Computed values

At the PBEsol level, D022 GaMn3 (+3% strain along [100], no Poisson relaxation) shows a density of states within about 0.2 eV of the Fermi level of 0.841 states/eV per atom, a mean Fermi velocity of 2.814 10⁵ m/s, a spin polarisation near the Fermi level of -49.89 %, a largest spin moment on one atom of 2.624 μB and a uniaxial stress, positive in tension of 5.760 GPa. In experiments on unstrained GaMn3 (I4/mmm), the ordered moment is 3 μB (powder, for Mn, neutron diffraction).
At the r2SCAN level, trigonal titanium orthosilicate (TiSiO4) [P-3m1] shows a hole mass (harmonic mean over directions) of 1.167 m_e.